Calculated properties

Within PET-OMat-S (machine-learned potential), CoBiSe [Pmn21, no. 31] is found to have an enthalpy of formation of -0.2 eV atom⁻¹.
Within HSE06, Cu2Ga2STe3 [C2, no. 5] (+2% (001) biaxial strain) is found to have a computed Eg (direct) of 1.268 eV, an energy relative to the unstrained structure of 5.920 meV/atom and an average in-plane normal stress (+ tensile, − compressive) of 1.833 GPa.
Y2BiO2 [I4/mmm] was studied in r²SCAN, where its lowest Γ-point phonon frequency excluding acoustic modes (imaginary reported as negative) equals 58.58 1/cm.
Within r²SCAN, Cu4AlGaS6 [Cm, no. 8] (+2.4% (001) biaxial strain) is found to have a computed energy gap of 0.0 eV.
Mg2LaZn2 [I4/mmm, no. 139] was studied in HSE06, where its enthalpy of formation equals -0.3 eV atom⁻¹.
Within r²SCAN, In3AlAs3Sb [Pmm2, no. 25] (pressurized to 2 GPa) is found to have a lowest Γ-point phonon frequency excluding acoustic modes (imaginary reported as negative) of 38.85 1/cm.
Within HSE06, cubic perovskite strontium nickelate is found to have an average DOS within approximately ±0.4 eV of the Fermi level of 0.285 states/eV per atom and a largest local spin magnetic moment μ_spin of 1.060 μB.
Pt3Zn [Cmmm, no. 65] was studied in LDA, where its average DOS within approximately ±0.2 eV of the Fermi level equals 0.703 states/eV per atom and its ⟨vF⟩ equals 5.171 10⁵ m/s.
Rb2SiSe3 [P-1, no. 2] was studied in PBEsol, where its ε(0) equals 8.
Within AM05, Tl2CaGeS4 [I-42m] is found to have a computed Eg (direct) of 0.909 eV.
Cd2Zr2Zn [I4/mmm, no. 139] was studied in r²SCAN, where its enthalpy of formation equals -0.2 eV atom⁻¹.
Within vdW-DF3-opt1, Zr2Sn3S10 [P-3m1, no. 164] is found to have a computed energy gap of 0.8 eV.
CsNdO2 [R-3m, no. 166] was studied in HSE06, where its cell volume per atom equals 20 Å³/atom. In experiments on CsNdO2 (P63/mmc), the volume is 20.03 Å³/atom (diffraction).
SnGe2Pb2 [Cm, no. 8] was studied in HISS, where its computed energy gap equals 0.0 eV.
Within PBEsol, ZrTiRu2N4 [Pmmm, no. 47] is found to have an average DOS within approximately ±0.2 eV of the Fermi level of 0.740 states/eV per atom, a spin polarization around the Fermi energy of -11.61 % and a largest local spin magnetic moment μ_spin of 0.277 μB.
MnIr3 [Pm-3m] was studied in HSE06, where its average DOS within approximately ±0.2 eV of the Fermi level equals 0.740 states/eV per atom, its spin polarization around the Fermi energy equals 40.34 % and its largest local spin magnetic moment μ_spin equals 4.055 μB.